Calculated properties

When a (100)-oriented monoclinic CdSbSe2I surface [C2/m, monoclinic] (13.5 Å thin film) is calculated with r2SCAN meta-GGA, the E_vac − E_CBM is 4.72 eV.

We ran rVV10 on a two-dimensional (2D) nanosheet of trigonal Pd3V2S8 [P-3m1, trigonal] (3-layer slab) and found that its E_vac − E_CBM is 5.52 eV.

We ran r2SCAN+rVV10 on a two-dimensional (2D) nanosheet of trigonal PtSSe [P-3m1, trigonal] (4-layer slab) and found that its E_vac − E_CBM is 5.26 eV.

When a (110)-oriented orthorhombic Cu2ZnGeS2Se2 surface [Pmn21, orthorhombic] (10.0 Å thin film) is calculated with HSE06 hybrid DFT, the E_vac − E_CBM is 3.51 eV.

When a neutral V(Al) center in a sheet of GaAlSe3 (60-atom simulation cell) is calculated with HISS (remark: doubtful), the E_vac − E_CBM is 5.84 eV.

When a (10-10)-oriented delafossite CuGaO2 surface (5.1 Å thin film) is calculated with HISS+SOC, the E_vac − E_CBM is 5.02 eV.

We ran DFT (PBEsol) on a (11-20)-oriented hexagonal MgPbSSe surface [P-6m2, hexagonal] (8.0 Å thin film) and found that its E_vac − E_CBM is 3.62 eV.

We ran optPBE-vdW on the (11-20) surface of InGa2B2Sb5 [R3m] (4.1 Å film) and found that its E_vac − E_CBM is 4.09 eV.

We ran DFT-LDA on a (010)-oriented monoclinic KHO surface [P21/c, monoclinic] (9.8 Å thin film) and found that its E_vac − E_CBM is 1.37 eV.

When a (11-20)-oriented hexagonal RbScTe2 surface [P63/mmc, hexagonal] (6.4 Å thin film) is calculated with HSE06 hybrid DFT, the E_vac − E_CBM is 2.73 eV.

When the (11-20) surface of SrMnF6 [R-3m] (7.1 Å film) is calculated with DFT (PBEsol), the E_vac − E_CBM is 5.81 eV.

When the (11-20) surface of CaCuSb [P63/mmc] (6.6 Å film) is calculated with HSE03+SOC, the E_vac − E_CBM is 3.51 eV.

When a (010)-oriented monoclinic MgCu2SiSSe3 surface [Cm, monoclinic] (7.9 Å thin film) is calculated with HSE06 hybrid DFT, the E_vac − E_CBM is 3.60 eV.

We ran HSE06 hybrid DFT on a (110)-oriented orthorhombic Bi3InSe6 surface [Cmc21, orthorhombic] (8.9 Å thin film) and found that its E_vac − E_CBM is 4.14 eV.

When a (100)-oriented orthorhombic Sr2MgBi2 surface [Cmc21, orthorhombic] (7.3 Å thin film) is calculated with r2SCAN meta-GGA, the E_vac − E_CBM is 3.48 eV.

We ran HISS on the (100) surface of KHSe3 [P-1] (12.6 Å film) and found that its E_vac − E_CBM is 3.38 eV.

When a slab cut parallel to the (001) plane of NaP (thickness ~10 Å, Cs replacing the outermost Na atoms) is calculated with HSE06 hybrid DFT, the E_vac − E_CBM is 0.71 eV.

When a (10-10)-oriented hexagonal BaO surface [P63/mmc, hexagonal] (3.9 Å thin film) is calculated with HSEsol, the E_vac − E_CBM is 0.89 eV. In the lab, BaO (Fm-3m) shows an electron affinity of 0.57 eV (powder, quoted from Tsou and Hensley).

When a (11-20)-oriented trigonal LaAuAsH surface [P3m1, trigonal] (10.8 Å thin film) is calculated with sX-LDA, the E_vac − E_CBM is 4.18 eV.

When a (100)-oriented monoclinic KAuBr3 surface [C2/m, monoclinic] (16.2 Å thin film) is calculated with r2SCAN meta-GGA, the E_vac − E_CBM is 5.10 eV.

We ran HSEsol on a two-dimensional (2D) nanosheet of Ca2PbBr6 and found that its E_vac − E_CBM is 3.34 eV.

We ran DFT-LDA on a (010)-oriented monoclinic Al2NP surface [Cm, monoclinic] (5.2 Å thin film) and found that its E_vac − E_CBM is 4.54 eV.

We ran r2SCAN+rVV10 on a (110)-oriented tetragonal MgZrN2 surface [I41/amd, tetragonal] (4.7 Å thin film) and found that its E_vac − E_CBM is 3.38 eV.

When the (001) surface of CsAuTeSe2 [C2/c] (14.5 Å film) is calculated with OFR2, the E_vac − E_CBM is 3.17 eV.

When a two-dimensional (2D) nanosheet of monoclinic SnPt2S2Se4 [C2/m, monoclinic] (1L) is calculated with r2SCAN+D3(BJ), the E_vac − E_CBM is 4.52 eV.

When a (001)-oriented cubic CoAsTe surface [P213, cubic] (14.8 Å thin film) is calculated with SCAN+rVV10, the E_vac − E_CBM is 4.68 eV.

When the (001) surface of KHgS [C2/m] (21.3 Å film) is calculated with optB88-vdW, the E_vac − E_CBM is 2.37 eV.

When a (11-20)-oriented rhombohedral CdZn2S3 surface [R3m, rhombohedral] (3.9 Å thin film) is calculated with vdW-DF2, the E_vac − E_CBM is 4.06 eV.

When a two-dimensional (2D) nanosheet of Sb2Te3 is calculated with r2SCAN meta-GGA, the E_vac − E_CBM is 4.26 eV.

When a (100)-oriented orthorhombic HgGeSe surface [Pmn21, orthorhombic] (9.7 Å thin film) is calculated with HSE06 hybrid DFT, the E_vac − E_CBM is 4.12 eV.

When a neutral V(S) center (4-fold site) in a sheet of Sn2S3 (30-atom simulation cell) is calculated with TASK, the E_vac − E_CBM is 4.33 eV.

When a (110)-oriented monoclinic Sr2AuN surface [P21/m, monoclinic] (8.9 Å thin film) is calculated with HSE06 hybrid DFT, the E_vac − E_CBM is 1.82 eV.